First-principles data

We ran HSE on Ir4Pt5 (I4/mmm) (remark: doubtful: it includes the strain energy of another functional's geometry) and found that its ΔHf is 0.09 eV/atom. When RbAuSeS2 (100) (C2/c) (12.1 Å film) is calculated with GGA-PBEsol (remark: doubtful: the cells may differ in a second way, such as a distortion that only some of them made, so their differences needn't come from the stated change), the CBM depth below vacuum is 3.43 eV. We ran HISS on BaFe2H6 (10-11) (P6/mmm) (9.2 Å film) and found that its calculated bandgap is 0.00 eV. When neutral H in an interstitial position in NaSrLaF6 (P3) (27-atom cell) is calculated with PBEsol+SOC, the net spin magnetisation per cell is 1 μB and the largest absolute orbital contribution to an atom's magnetic moment is 0.000 μB. We ran SevenNet-l3i5 (machine-learned potential) on HfZrBi (Pnma) and found that its cell volume per atom is 23.9 Å³ per atom. We ran HSE on a Tl atom occupying a K lattice site in K2LiGaF6 (Fm-3m) (1 in 6) and found that its calculated largest Eg near the Fermi energy is 6.372 eV and its calculated energy gap between occupied and unoccupied states is 6.372 eV. When a thin film exposing the (110) face of Co2PtNi2 (about 7 Å thick (on the ordered crystal's own axes), with Al for the outermost Pt) is calculated with HSE (remark: doubtful: the cells may be in different spin or electronic states, so their differences needn't come from the stated change), the net magnetization is 1.16 μB/atom. When Zr5Ti4Ir4 (101) (I4/m) (11.9 Å film) is calculated with MS1, the electron work function is 3.51 eV. When S substituting for Po in FrHPo (Amm2) (1 in 12) is calculated with PET-MAD-S 1.6 (machine-learned potential), the substitution energy E_sub is 0.05 eV. We ran GGA-PBEsol on Zn2AlNO2 (100) (Cmc21) (14.2 Å film) and found that its CBM depth below vacuum is 3.88 eV. We ran r2SCAN+D3(BJ)-ATM on a Sb atom occupying a Te lattice site in CsAcTe2 (R-3m) (25% Sb) and found that its net spin magnetisation per cell is 1 μB and its largest single-site spin moment (m_max) is 0.650 μB. When SrGeF6 (Fm-3m) is calculated with GGA-PBEsol, the calculated bandgap is 6.28 eV. When Fr2HgF2Cl2 (100) (I4/mmm) (12.4 Å film) is calculated with HISS, the ionization energy is 6.87 eV. When SrPd2ZnGa (I-4m2) is calculated with GGA-PBEsol, the density of states N(E) averaged over approximately EF ± 0.4 eV is 0.438 states/eV per atom. When CeCoGe3 (100) (I4mm) (4.3 Å film) is calculated with GGA-PBEsol, the electron work function is 4.41 eV. When ordered Ba0.75Sr0.25 (11-20) (P-6m2) (4.3 Å film) is calculated with rev-vdW-DF2, the electron work function is 2.49 eV. When Zr2TiV6Mn3 (Immm) is calculated with HSE, the ΔHf is 0.33 eV/atom. We ran r²SCAN on Nb substituting for Zr in Ti4Zr2C5 (C2/m) (1 in 6) and found that its lattice constant a is 5.990 Å, its unit-cell edge length b is 3.458 Å, its c-axis lattice parameter is 13.56 Å, its mean distance between the dopant and its 6 nearest neighbours is 2.418 Å and its relative change in mean atomic volume is -1.016 %. When the (100) surface of rutile MgF2 (P42/mnm) (13.9 Å film) is calculated with GGA-PBEsol, the calculated bandgap is 6.47 eV. When bulk MgF2 (P42/mnm) is measured, the band gap is 12.2 eV. We ran BEEF-vdW on a Ta atom occupying a Zr lattice site in a sheet of ordered Zr0.5Ti0.5SeTe (1 in 12) (remark: doubtful) and found that its net spin magnetisation per cell is 1.043 μB and its largest single-site spin moment (m_max) is 0.139 μB. We ran HSEsol on the (11-20) surface of Sr2CuO2Br (R-3m) (4.0 Å film) and found that its CBM depth below vacuum is 1.44 eV. We ran WC on a (001) film of Mg4Y3Cu2 (about 8 Å thick (on the ordered crystal's own axes), with Sc for the outermost Y) and found that its electron work function is 2.53 eV. We ran r2SCAN+D3(BJ) on a neutral Mg-on-Al antisite in Mg2Al2Se3Te2 (P-3m1) (63-atom cell) and found that its max. displacement of host atoms is 0.142 Å. When RuCo2Ni (Pmm2) is calculated with GGA-PBEsol, the density of states N(E) averaged over approximately EF ± 0.4 eV is 1.254 states/eV per atom, the spin polarization near EF is -10.32 % and the largest single-site spin moment (m_max) is 1.626 μB. When a neutral W vacancy defect (site 1 of 3) in VW3CN3 (P3m1) (32-atom cell) is calculated with r²SCAN, the density of states N(E) averaged over approximately EF ± 0.4 eV is 0.374 states/eV per atom. When Cd substituting for In in Mg2InBi (Pmmn) (1 in 8) is calculated with GGA-PBEsol, the density of states N(E) averaged over approximately EF ± 0.4 eV is 0.445 states/eV per atom. When an Ir atom occupying a Li lattice site (4-fold site) in anticotunnite lithium oxide (1 in 32) is calculated with HSE, the calculated largest Eg near the Fermi energy is 2.584 eV and the calculated energy gap between occupied and unoccupied states is 2.584 eV. In the lab, undoped Li2O (Fm-3m) shows an optical gap of 6.6 eV (optical absorption). When a Te atom occupying a Sb lattice site (next to 1 Mo, 1 P and 2 W) in ordered W0.5Mo0.5PSb (Cm) (8.33% Te) is calculated with r²SCAN, the density of states N(E) averaged over approximately EF ± 0.4 eV is 0.242 states/eV per atom. We ran r²SCAN on a neutral Ti vacancy defect (next to 4 Ti and 12 Zn) in ordered Zr0.25Ti0.75Zn2 (P3m1) (36-atom cell, from the pure elements) and found that its energy of formation is 2.46 eV. We ran HSE on neutral O in an interstitial position in NbWCo4 (P-3m1) (36-atom cell, from the pure elements) (remark: doubtful: it includes the strain energy of another functional's geometry) and found that its energy of formation is -1.85 eV. When a Ni atom occupying a Co lattice site (6-fold site) in Sc3Co7Ga2 (C2/m) (1 in 21) is calculated with GGA-PBEsol, the lattice constant a is 8.493 Å, the unit-cell edge length b is 4.903 Å, the c-axis lattice parameter is 8.107 Å, the mean distance between the dopant and its 6 nearest neighbours is 2.360 Å and the relative change in mean atomic volume is 0.093 %. When BaSrSbI (11-20) (R3m) (4.9 Å film) is calculated with r²SCAN, the ionization energy is 3.66 eV.